Calculated properties

crystal  space group  experiment  theory  atomic volume [Å³ per atom]
arsenopyrite (iron arsenic sulfide)  -  volume = 14.62 Å³/atom (diffraction)  GGA-PBEsol  13.9
GaAl2P2As  P3m1  -  GGA-PBEsol  21.2
MoWSe4  C2/m  -  MACE-MPA-0+D3(BJ) (machine-learned potential)  20.6
molybdenum mononitride  P6_3/mmc  MoN (P63mc): volume = 10.01 Å³/atom (diffraction)  SevenNet-l3i5 (machine-learned potential)  10.2
CoRuV2Si2  Pmn2_1  -  MACE-MPA-0 (machine-learned potential)  12.9
cubic gallium antimonide  -  -  r2SCAN meta-GGA  28.9
Li4Ca4SbPAs2  Fmm2  -  GGA-PBE  22.5
barium monosilicide  Cmcm  volume = 30.97 Å³/atom (diffraction)  PET-OMat-S (machine-learned potential)  32.0
RuTiZrSr3O9  P3m1  -  r2SCAN meta-GGA  12.7
B27 titanium monosilicide  -  -  r2SCAN meta-GGA  14.8
WNb2TaO8  P-1  -  r2SCAN meta-GGA  11.6
BaSrSnTiO6  F-43m  -  SevenNet-0+D3(BJ) (machine-learned potential)  13.2
Hf2PbBaO6  P4/mmm  -  r2SCAN meta-GGA  14.3
NaTaO3  R-3  NaTaO3 (Pnma): volume = 12.54 Å³/atom (diffraction)  r²SCAN+D3(BJ)  12.6
zirconium disulfide  Pca2_1  -  GGA-PBEsol  19.4
Ag  Fm-3m  volume = 17.06 Å³/atom (diffraction)  GGA-PBE  17.8
Ag2AlIn  Pmm2  -  PET-OMAD-S (machine-learned potential)  18.1
YTi3O6  R3  -  GGA-PBE  11.6
Zn2GeSiN4  Pc  -  PET-MAD-S 1.6 (machine-learned potential)  10.8
Li2SO  P6_3mc  -  GGA-PBE  12.7
aluminum nitride  F-43m  AlN (P63mc): volume = 10.43 Å³/atom (diffraction)  CHGNet 0.3.0 (machine-learned potential)  10.6
PtCoFe2  Immm  -  GGA-PBE  12.8
Ga3InO6  R3  -  r2SCAN meta-GGA  10.3
CsTlF3  Fm-3m  -  PET-MAD-S 1.6 (machine-learned potential)  21.9
titanium aluminide  P4/nmm  -  GGA-PBEsol  16.1
AlCu2Ti3  Pmmn  -  DFT-LDA  14.1
HInO2  Pmn21  volume = 9.80 Å³/atom (diffraction)  MACE-MPA-0 (machine-learned potential)  10.4
GaIn2AlAs2Sb2  Pmm2  -  PBE+D3(BJ)  29.1
potassium cadmium trichloride  Pnma  -  GGA-PBE  27.1
α-gallium  -  volume = 19.47 Å³/atom (diffraction)  GGA-PBE  20.5
SnGeO4  F222  -  PET-OMat-S (machine-learned potential)  12.6
Rb2MgZnF6  P4/mmm  -  PBE+D4  14.4